{"formula": "CdAl2CSi", "sg": "P3m1", "case": "at 3 GPa", "xc": "PET-MAD-S 1.6 (machine-learned potential)", "cell volume per atom [Å3/atom]": 16.4}
{"formula": "SrGeCO", "sg": "P3m1", "xc": "PBE+D3(BJ)", "electron effective mass m* [mₑ]": 0.16}
{"formula": "InTe (indium monotelluride)", "sg": "R3m, No. 160", "xc": "rSCAN", "calculated minimum vertical band gap [eV]": 0.568, "lab value": "InTe (I4/mcm): band gap = 0.22 eV (polycrystal, optical absorption)"}
{"formula": "Ba2TiRuO6", "sg": "Pmm2, No. 25", "xc": "MACE-MPA-0 (machine-learned potential)", "formation enthalpy [eV atom⁻¹]": -2.55}
{"formula": "3C-silicon carbide", "xc": "PET-OMAD-S (machine-learned potential)", "cell volume per atom [Å3/atom]": 10.3, "lab value": "volume = 10.35 Å³/atom (diffraction)"}
{"formula": "Ga5ScN6", "sg": "P3m1, No. 156", "xc": "r2SCAN", "electron effective mass m* [mₑ]": 0.20}
{"formula": "TlAlPAs", "sg": "Pmm2, No. 25", "xc": "PET-OMat-S (machine-learned potential)", "formation enthalpy [eV atom⁻¹]": -0.16}
{"formula": "AlVTe4", "sg": "I-4", "xc": "PET-OMat-S (machine-learned potential)", "lowest optical-branch frequency at the BZ center (negative for an imaginary mode) [1/cm]": 39.47}